vdW-DF2 gives VS (space group Pnma) (-0.5% biaxial strain in the (001) plane) a volume per atom of 15 Å^3/atom. Measurements on unstrained VS (Pnma) find a volume of 14.11 Å³/atom (diffraction).
PET-OMAD-S (machine-learned potential) gives orthorhombic O7Sc3Ta (space group C2221, #20) a volume per atom of 12 Å^3/atom.
HSE06 gives BeCdGe2Bi4 (space group I-4) a volume per atom of 31 Å^3/atom.
PBE0-1/3 gives monoclinic AgCdCuGeS2Se2 (space group C2, #5) a volume per atom of 23 Å^3/atom.
HISS predicts that cubic Cd3O4Zn (space group P-43m, #215) (-1% biaxial strain in the (110) plane) has a volume per atom of 15 Å^3/atom.
LDA gives tetragonal gallium arsenide (space group P42/mnm, #136) (+3.6% biaxial strain in the (001) plane) a volume per atom of 25 Å^3/atom. Measurements on unstrained GaAs (F-43m) find a volume of 22.59 Å³/atom (diffraction).
r2SCAN predicts that BeCu2SiTe4 (space group I-4) has a volume per atom of 25 Å^3/atom.
MS1 gives Mg2PtPd (space group P4/mmm) a volume per atom of 15 Å^3/atom.